DFT results

With DFT (r2SCAN), we obtain for orthorhombic ordered InP0.4As0.6 [Imm2] a calculated E_gap of 0.4 eV. As measured, InP0.4As0.6 (alloy, F-43m) has a band gap of 0.79 eV (film, 77 K, photoluminescence).
Calculations on HfZrS3Se [P3m1] (+2% uniaxial strain along [0001]) with PBE+D3(BJ) yield an a-axis length of 3.638 Å, a unit-cell parameter c of 11.88 Å, a crystallographic density Dx of 5.422 g/cm³, a mean nearest-neighbour (NN) spacing of 2.568 Å, a smallest first-neighbour distance of sulfur of 2.543 Å and a longest S–neighbour distance in the first coordination sphere of 2.547 Å.
With DFT-PBE, we obtain for monoclinic ordered Ge0.75Si0.25O2 [C2/m] a calculated direct band gap of 2.373 eV.
Calculations on rhombohedral tin mercury sulfide (SnHgS2) [R3m] (in the unit cell of PbHgS2) with rev-vdW-DF2 yield a calculated direct band gap of 0.748 eV.
With PET-MAD-S 1.6 (machine-learned potential), we obtain for monoclinic ordered Hf0.5Ti0.5IrSi2 [Pm] (-1% uniaxial deformation along [010]) a mean atomic volume of 15 Å³ per atom.
Calculations on rhombohedral lead scandium zirconium oxide (PbSc2ZrO6) [R32] (external pressure of 16 GPa) with PW91 yield a calculated direct band gap of 2.084 eV.
With DFT-PBE, we obtain for an ultrathin sheet of BiSbS3 (remark: doubtful) a calculated direct band gap of 1.286 eV.
Calculations on orthorhombic lanthanum cobaltite (LaCoO3) [Imma] (spin polarisation off) with PBE+U yield a calculated direct band gap of 1.418 eV. Experimentally, LaCoO3 (rhombohedral distorted perovskite, R-3c) has a band gap of 0.6 eV.
Calculations on trigonal VPt2Se4Te2 [P-3m1] (biaxial ε∥ = -1%, (0001) plane) with PBE+D3(BJ) yield an out-of-plane strain ε⊥ for the (0001) orientation of 1.377 %.
Calculations on rutile magnesium fluoride [P42/mnm] (biaxial ε∥ = +2%, (001) plane) with DFT-PBE yield a static k value of 6. Experiment gives unstrained MgF2 (P42/mnm) a static permittivity of 5 (bulk value).
With DFT-PBE, we obtain for tetragonal Ag-In compound AgIn2 [I4/mmm] (external pressure of 0.5 GPa) a density of states within about 0.2 eV of the Fermi energy of 0.433 states/eV per atom and a mean magnitude of the group velocity on the Fermi surface of 11.50 10⁵ m/s.
Calculations on rhombohedral In-Sn compound In5Sn [R32] (biaxial ε∥ = -1%, (0001) plane) with DFT-PBEsol (remark: doubtful) yield an E_strained − E_unstrained of 1.030 meV atom⁻¹.